Computed values

CsCl-type BePd, (210) facet; DFT (r2SCAN); surface formation energy 1.9 J m-2
Mg2SSe (P-4m2, tetragonal); the study of doping limits (r2SCAN, against HSE06's band edges); n-type doping limit below the CBM -0.762 eV; VBM-referenced Fermi energy at the hole-doping limit 0.35 eV
Ca3Cl8Na2 (R-3m, rhombohedral); hybrid DFT (HSE06); calculated smallest direct band-gap energy E_g,dir 6.82 eV
β-OPb, Pb-site Cu; the study of a defect in HSE06 (with r2SCAN+rVV10's lattice and size correction); E_C − E_D (HSE06) 2.45 eV; defect acceptor ionization energy E_A − E_V calculated with HSE06 2.27 eV; min(E_T − E_V, E_C − E_T) for the deepest defect level in HSE06 0.72 eV
Ir4Ti (C2/m, monoclinic), spin-restricted; DFT (r2SCAN); mean atomic volume 14 Å3/atom
AgCa2InTe4 (I-42m, tetragonal); r2SCAN+rVV10; calculated density 4.38 g/cm³; decomposition energy (negative if stable) 209 meV per atom; atomization energy per atom 3.43 eV per atom
BMgO3Rb (P213, cubic); DFT (r2SCAN); electronic contribution to the dielectric constant from r2SCAN 2.47
tetragonal YOF (P4/nmm); hybrid DFT (HSE06); calculated smallest direct band-gap energy E_g,dir 6.89 eV [expt.: YOF (R-3m): band gap = 7.2 eV (powder)]
AlLa3O6 (Cmc21, orthorhombic), (110) facet; the study of adsorption in HSE06 (starting from r2SCAN's structures); OH adsorption energy (HSE06) 1.25 eV
Co11Ga24Al (I4/mmm); DFT (r2SCAN); ΔE_f -0.2 eV per atom
GaNZr3 (Cmcm, orthorhombic), (010) facet; DFT (r2SCAN); surface formation energy 2.2 J m-2
Co2PbZr2 (Cmmm, orthorhombic); DFT (r2SCAN); ΔE_f -0.3 eV per atom
Hf4N4Y (I4/m, tetragonal), face: (0 0 1), rich: N; DFT (r2SCAN); surface energy of the most stable (001) termination in the N-rich limit 1.64 J m-2; (001) work function (most stable termination, N-rich limit) 2.37 eV
CdGeK (P21/c, monoclinic); DFT (r2SCAN); magnetic moment 0.0 Bohr magnetons per atom
Li6Nb2O7 (P-1, triclinic); DFT (r2SCAN); ΔE_f -2.4 eV per atom
Sc2SnTe4 (R-3m); DFT (r2SCAN); K_0 23 GPa
AlPSZn (R3m, rhombohedral), S-site Sn; r2SCAN, against HSE06's band edges; donor depth below E_c 1.80 eV; acceptor ionization energy ΔE_A from the valence band edge 1.76 eV; distance of the deepest charge transition level from the closer band edge 1.25 eV
Cu3InTe4 (P-4m2, tetragonal), (102) facet; DFT (r2SCAN); H adsorption energy (r2SCAN) -0.30 eV
Sc2PtGe (Amm2); DFT (r2SCAN); G-modulus 54 GPa; E 141 GPa
Mn2TiO4 (P4322), neutral O vacancy, O-rich; r2SCAN+U; energy of formation 5.6 eV
Y4Mo4O11 (Pbam); hybrid DFT (HSE06); calculated smallest direct band-gap energy E_g,dir 0.73 eV
Mg2Pd3Y3 (P63/mcm, hexagonal), (10-10) facet; DFT (r2SCAN); surface formation energy 1.1 J m-2
Ga24Nb7Sb (P4/mmm, tetragonal); DFT (r2SCAN); calculated density 7.83 g/cm³; decomposition energy (negative if stable) 135 meV per atom; atomization energy per atom 3.80 eV per atom; electronic density of states at the Fermi level N(E_F) 0.28 per eV per atom
MnO48Rh8Sr7Te8 (C2, monoclinic); DFT (r2SCAN); K_0 104 GPa